N12 run on K2AgAuTe2 [P-6m2] (remark: without LO-TO splitting) finished: highest zone-center phonon frequency = 144 cm⁻¹
RS-DDH run on Li4BaP2 [R-3m], lattice fixed to that of Li4BaAs2 finished: calculated smallest direct gap = 1.991 eV
DFT (r2SCAN) run on CdHfN2 [R-3m], -0.8% (0001) biaxial strain finished: strain normal to the (0001) plane = 0.536 %
DFT (PBEsol) run on Cd4Zn3S6Se [R3m], at 4 GPa finished: volume = 21.5 Å³ per atom
RS-DDH run on ordered In0.25Ga0.25Al0.5N [R-3m], +2% biaxial strain in (0001), no Poisson relaxation finished: calculated smallest direct gap = 3.438 eV
DFT (PBEsol) run on CaScZn4 [Pmmm], +2% (001) biaxial strain finished: density of states within about 0.2 eV of the Fermi level = 0.609 states/eV per atom, energy relative to the unstrained cell = 5.704 meV/atom, mean in-plane stress, positive in tension = 2.442 GPa
PBEsol+SOC run on PtNi5 [P-6m2], +0.75% (0001) biaxial strain finished: calculated band gap = 0.00 eV
PET-MAD-S 1.6 (machine-learned potential) run on Mg2AgZn2Hg [C2/m] (remark: doubtful: the cell and its end members may not have kept one structure) finished: energy of mixing from Mg2AgZn3 and Mg2AgHg3 in the R-3m structure = -6.436 meV/atom
hybrid DFT (HSE06) run on thortveitite (scandium disilicate) [C2/m] finished: lattice constant a = 6.494 Å, lattice constant b = 8.513 Å, lattice constant c = 4.688 Å, density = 3.391 g/cm³, mean distance to the nearest neighbour = 1.707 Å, β of the conventional cell = 102.8 ° [experiment: a = 6.503, b = 8.498, c = 4.682 Å (structure refinement, on the paper's own axes), density 3.3 g/cm³ (thortveitite)]
r2SCAN+D3(BJ)-ATM run on L11 PdAg [R-3m] finished: resistivity times mean free path, ρλ (in the basal plane) = 8.169 10⁻¹⁶ Ω m², resistivity times mean free path, ρλ (along c) = 13.44 10⁻¹⁶ Ω m²
hybrid DFT (HSE06) run on HfV4 [C2/m], on the lattice of HfNb4 (remark: without LO-TO splitting) finished: highest zone-center phonon frequency = 209 cm⁻¹
DFT (PBEsol) run on Nb3MoRu2 [P4/mmm] finished: lowest optical phonon at the zone centre (negative if imaginary) = 89.51 cm⁻¹, resistivity from phonons at 300 K (in the basal plane) = 81.36 μΩ cm, resistivity from phonons at 300 K (along c) = 102.9 μΩ cm, electron-phonon coupling constant λ = 1.470, electrons' mean free path at 300 K = 2.697 nm
hybrid DFT (HSE06) run on RaAuOF [P4/nmm] finished: volume = 18.4 Å³ per atom
r2SCAN-L run on Ta3Nb2CN4 [P-6m2] finished: volume = 11.0 Å³ per atom
DFT (r2SCAN) run on ordered K0.5Na0.5AlSi [P4mm] finished: lattice constant a = 4.164 Å, lattice constant c = 8.078 Å, density = 2.042 g/cm³, mean distance to the nearest neighbour = 2.781 Å
HSE06+D3(BJ) run on YBiO2I2 [P4mm], +3% biaxial strain in (001), no Poisson relaxation finished: calculated band gap = 2.53 eV